As measured, InSb (F-43m) has a formation enthalpy of -30.5 kJ/mol, or -0.158 eV/atom (298.15 K). When InSb-I is calculated with DFT (LDA), the formation energy from the elements is -0.09 eV per atom. As measured, Mn2B (I4/mcm) has a volume of 9.29 Å³/atom (diffraction). We ran MACE-MPA-0 (machine-learned potential) on Mn2B (Fddd, No. 70) and found that its V/N is 8.9 Å³/atom. We ran DFT-PBEsol on BaTaRhO6 (P312, No. 149) and found that its V/N is 15.1 Å³/atom. When LiBaAgHfS4 (P-42c, No. 112) is calculated with optB88-vdW, the calculated direct gap Eg,dir is 1.814 eV. When ScSb (P4/mmm, No. 123) is calculated with DFT-HSE06 (remark: doubtful: it relaxed to a cell whose proportions differ from the given one's by over 8%), the DOS within ~0.2 eV of EF is 0.617 states/eV per atom and the average Fermi velocity is 3.826 10⁵ m/s. When HfZrSeO5 (Pm, No. 6) is calculated with rev-vdW-DF2, the V/N is 13.4 Å³/atom. When MnIr3 (Pm-3m) is calculated with SevenNet-0 (machine-learned potential), the V/N is 13.9 Å³/atom. When Ru2NiSn (P4/mmm, No. 123) is calculated with LDA+SOC, the DOS within ~0.2 eV of EF is 0.751 states/eV per atom.